* K$_3$WO$_3$F$_3$ [R3, no. 146]: PBEsol (remark: without LO-TO splitting) highest Γ-point phonon frequency 902 cm^-1
* AuGe$_2$SiP$_4$ [Fmm2, no. 42]: SevenNet-0 (machine-learned potential) (remark: without LO-TO splitting) highest Γ-point phonon frequency 369 cm^-1
* tetragonal zircon BiVO4 [I41/amd], +2.25% biaxial strain in the (001) plane, other dimensions held: r²SCAN (remark: without LO-TO splitting) highest Γ-point phonon frequency 850 cm^-1; vs experimental value: unstrained BiVO4 (I41/amd): highest zone-centre phonon = 858 cm⁻¹ (Raman)
* Ca2Co3Au [R-3m], +1% biaxial strain in the (10-10) plane: r²SCAN (remark: without LO-TO splitting) highest Γ-point phonon frequency 235 cm^-1
* CaLaPdGa [F$\bar{4}$3m, no. 216]: PET-OMat-S (machine-learned potential) (remark: without LO-TO splitting) highest Γ-point phonon frequency 168 cm^-1
* SrCa$_2$Sb$_2$ [P$\bar{3}$m1, no. 164]: PET-OMAD-S (machine-learned potential) (remark: without LO-TO splitting) highest Γ-point phonon frequency 189 cm^-1
* LuTaS$_4$ [C2/c, no. 15], +1.5% uniaxial deformation along [001], cell otherwise fixed: HSE06 (remark: without LO-TO splitting) highest Γ-point phonon frequency 438 cm^-1
* SrMgPdGe$_2$ [I$\bar{4}$m2, no. 119]: PBEsol (remark: without LO-TO splitting) highest Γ-point phonon frequency 281 cm^-1
* β-cristobalite SiO2 [I-42d], +3% biaxial strain in the (110) plane: MACE-MPA-0 (machine-learned potential) (remark: without LO-TO splitting) highest Γ-point phonon frequency 1106 cm^-1; vs experimental value: unstrained SiO2 (P42/mnm): highest zone-centre phonon = 966.2 cm⁻¹ (Raman)
* SrPt$_2$Cu$_3$ [P6/mmm, no. 191], lattice fixed to that of SrPt$_2$Au$_3$: PBEsol (remark: without LO-TO splitting) highest Γ-point phonon frequency 133 cm^-1
* L10 CoPt: MEAM (force field) (remark: without LO-TO splitting) highest Γ-point phonon frequency 222 cm^-1
* L12 TiPd$_3$, (001) plane strained biaxially by -1%: r²SCAN (remark: without LO-TO splitting) highest Γ-point phonon frequency 221 cm^-1